{"formula": "Al5Sb4Bi", "sg": "I-4m2", "xc": "PET-OMAD-S (machine-learned potential)", "cell volume per atom [A^3/atom]": 29.7}
{"formula": "orthorhombic SnF2Br2", "sg": "#65", "case": "(010) plane strained biaxially by -2.4%", "xc": "rVV10", "cell volume per atom [A^3/atom]": 27.1}
{"formula": "rhombohedral Sc2Se2Te", "sg": "#160", "xc": "optB88-vdW", "cell volume per atom [A^3/atom]": 26.2}
{"formula": "tetragonal GeSb2Se4", "sg": "#119", "case": "P = 6 GPa", "xc": "revPBE", "cell volume per atom [A^3/atom]": 25.4}
{"formula": "tetragonal GeTiO2Te", "sg": "#107", "xc": "MACE-MPA-0 (machine-learned potential)", "remark": "doubtful: it relaxed to a cell whose proportions differ from the given one's by over 8%", "cell volume per atom [A^3/atom]": 17.1}
{"formula": "Ti4Al2CN", "sg": "P-3m1", "case": "+2.25% biaxial strain in the (0001) plane", "xc": "PET-OMat-S (machine-learned potential)", "cell volume per atom [A^3/atom]": 14.1}
{"formula": "hexagonal LaY", "sg": "#187", "case": "(0001) plane strained biaxially by +1.2%", "xc": "SCAN", "cell volume per atom [A^3/atom]": 35.8}
{"formula": "rhombohedral In2ScGaO6", "sg": "#146", "case": "ε_[11-20] = -2.4%, uniaxial", "xc": "PET-OMat-S (machine-learned potential)", "cell volume per atom [A^3/atom]": 12.0}
{"formula": "Sc3NiSi3", "sg": "C2/m", "case": "-3% biaxial strain in the (001) plane", "xc": "MACE-MPA-0 (machine-learned potential)", "cell volume per atom [A^3/atom]": 16.1}
{"formula": "orthorhombic HfZrTiN3", "sg": "#44", "case": "(001) plane strained biaxially by +1.6%", "xc": "PET-MAD-S 1.6 (machine-learned potential)", "cell volume per atom [A^3/atom]": 11.4}
{"formula": "hexagonal nickel(II) sulfide", "case": "(0001) plane strained biaxially by +2%", "xc": "rSCAN", "cell volume per atom [A^3/atom]": 13.4, "experiment": "unstrained NiS (P63/mmc): volume = 13.60 Å³/atom (diffraction)"}
{"formula": "cubic HfCo2", "sg": "#227", "case": "P = 6 GPa", "xc": "DFT-LDA", "cell volume per atom [A^3/atom]": 12.2, "experiment": "HfCo2 (Fd-3m) at ambient pressure: volume = 13.68 Å³/atom (diffraction)"}